1. LiNbO3-type LiTaO<sub>3</sub>: LDA (remark: doubtful: it includes the strain energy of another functional's geometry) E<sub>form</sub> -3.04 eV atom⁻¹; vs measured: formation enthalpy = -1416 kJ/mol (rhombohedral, powder, 298 K, oxide melt solution calorimetry with thermochemical cycle)
2. ordered Hf<sub>0.5</sub>Ti<sub>0.5</sub>NCl (space group P2<sub>1</sub>/m), 2D form, 2L: revPBE electron affinity (EA) 5.27 eV
3. ordered SrHf<sub>0.5</sub>Zr<sub>0.5</sub>O<sub>3</sub> (space group I4/m), (100)-oriented surface, d<sub>slab</sub> = 5.7 Å: MACE-MPA-0+D3(BJ) (machine-learned potential) specific surface energy 1.26 J/m2
4. Sc3Al2N5 (space group C2/m), Si substituting for N (next to 4 Al and 2 Sc), 1 in 15: PBE (remark: doubtful: it includes the strain energy of another functional's geometry) energy of substitution 7.40 eV
5. CdZn<sub>2</sub>S<sub>2</sub>Se (space group Imm2), (100)-oriented surface, d<sub>slab</sub> = 4.0 Å: PBE calculated band gap 2.29 eV
6. ordered Cd<sub>0.5</sub>Hg<sub>0.5</sub>Se<sub>0.5</sub>Te<sub>0.5</sub> (space group P3m1), (11-20)-oriented surface, d<sub>slab</sub> = 4.5 Å: HSEsol calculated band gap 2.54 eV
7. Ba2CaNBi (space group P4/mmm): PBE+D4 highest zone-center phonon frequency of the computed cell 186.5 cm^-1
8. NaCl-type NaH: PBE length of lattice vector a 4.834 Å, D<sub>calc</sub> 1.411 g cm⁻³, mean distance to the closest neighbouring atom 2.417 Å, mean interatomic distance between sodium and its 6 nearest neighbouring atoms 2.417 Å; vs measured: a = 4.89 Å (rock salt), density = 1.36 g/cm³ (rock salt, X-ray density)
9. Ga2AlAs3 (space group I-4m2), (100) surface, 4.1 Å film: LDA electron affinity (EA) 3.78 eV
10. LiO<sub>4</sub>I (space group I4<sub>1</sub>/a), 2D form, 2L: PBE+D3(BJ) orientationally averaged effective hole mass (harmonic average) 2.227 m₀
11. half-Heusler ScNiSb, neutral point defect Sc<sub>Ni</sub>, simulation box of 24 atoms: PBEsol (remark: doubtful) net μ<sub>spin</sub> per cell 0.371 μB, maximum spin magnetic moment on a single atom 0.061 μB
12. ordered AlP<sub>0.5</sub>As<sub>0.5</sub> (space group R3m), (11-20)-oriented surface, d<sub>slab</sub> = 7.9 Å: HSE03 electron affinity (EA) 4.18 eV
13. IrNi<sub>2</sub>Pt<sub>2</sub>Al<sub>5</sub> intermetallic (space group Cm): WC (remark: doubtful: it includes the strain energy of another functional's geometry) E<sub>form</sub> -0.76 eV atom⁻¹
14. diamond-cubic Ge (space group Fd-3m), (001) surface, 11.5 Å film, hydrogen-capped: PBE calculated band gap 0.77 eV
15. ordered SnS<sub>1.25</sub>Se<sub>0.5</sub>Te<sub>0.25</sub> (space group Cm), neutral point defect V<sub>S</sub> (site 4 of 4), simulation box of 24 atoms: PBE mean radial shift ⟨Δr⟩ of the defect's first neighbours (negative if inward) 0.106 Å, maximum change in position of a host atom 0.562 Å
16. Al2BAs3 (space group P3m1), Ge substituting for As (next to 1 B), 1 in 12: PET-MAD-S 1.6 (machine-learned potential) energy of substitution 1.88 eV
17. Ga5AlAs6 (space group P3m1): PBE+D3(BJ) calculated largest E<sub>g</sub> near the Fermi energy 0.522 eV, calculated energy separation between the highest filled and lowest empty states 0.522 eV
18. GeSiO4 (space group I41md), (110) surface, 4.3 Å film: PBE0@PBE calculated lowest direct bandgap 5.789 eV
19. Mg<sub>2</sub>AsI (space group R3m), (11-20)-oriented surface, d<sub>slab</sub> = 6.6 Å: HSE06@PBE electron affinity (EA) 3.27 eV
20. tin platinum selenide SnPtSe<sub>4</sub> (space group P-3m1): optB88-vdW N(E) within ~0.4 eV of E<sub>F</sub> 0.208 states/eV per atom
21. NaCl-type InP, (110)-oriented surface, d<sub>slab</sub> = 3.9 Å: PET-OMAD-S (machine-learned potential) specific surface energy 0.59 J/m2; vs measured: InP (F-43m): surface energy = 0.86 J/m² ((110) face, fracture surface energy)
22. Ga<sub>3</sub>PAsSb (space group Cm), (010)-oriented surface, d<sub>slab</sub> = 8.2 Å: PBE ionization potential 4.92 eV
23. ferroelectric LiNbO3 (space group R3c), (11-20) surface, 7.8 Å film: PBE ionization potential 7.17 eV
24. alpha-LiFeO2-type LiInO<sub>2</sub>, (110)-oriented surface, d<sub>slab</sub> = 6.1 Å: TPSS (remark: doubtful: it includes the strain energy of another functional's geometry) specific surface energy 1.39 J/m2